Calculated properties

crystal & space group & case & functional & volume per atom [Å3/atom] & experimental value \\
\hline
rock salt indium(III) nitride & - & - & DFT-PBEsol & 12.6 & InN (P63mc): volume 15.39 Å³/atom (diffraction) \\
diniobium nitride & P-3m1, #164 & - & PET-MAD-S 1.6 (machine-learned potential) & 13.7 & - \\
ordered Hf$_{0.5}$Ti$_{0.5}$S$_{2}$ & Cmmm, #65 & +1.5% biaxial strain in the (001) plane & PET-OMAD-S (machine-learned potential) & 20.8 & - \\
TaSiC$_{2}$ & P6$_{3}$mc, #186 & - & PET-OMat-S (machine-learned potential) & 12.4 & - \\
ZrMoTe$_{8}$ & P422, #89 & - & DFT-PBE & 31.2 & - \\
Sr$_{2}$Tl$_{2}$NP & Pmmm, #47 & at 1 GPa & DFT-r2SCAN & 27.4 & - \\
In$_{4}$B$_{4}$As$_{3}$P$_{5}$ & Pmm2, #25 & - & DFT-r2SCAN & 18.7 & - \\
WTiO$_{4}$ & Pmn2$_{1}$, #31 & at 4 GPa & DFT-PBEsol & 10.6 & - \\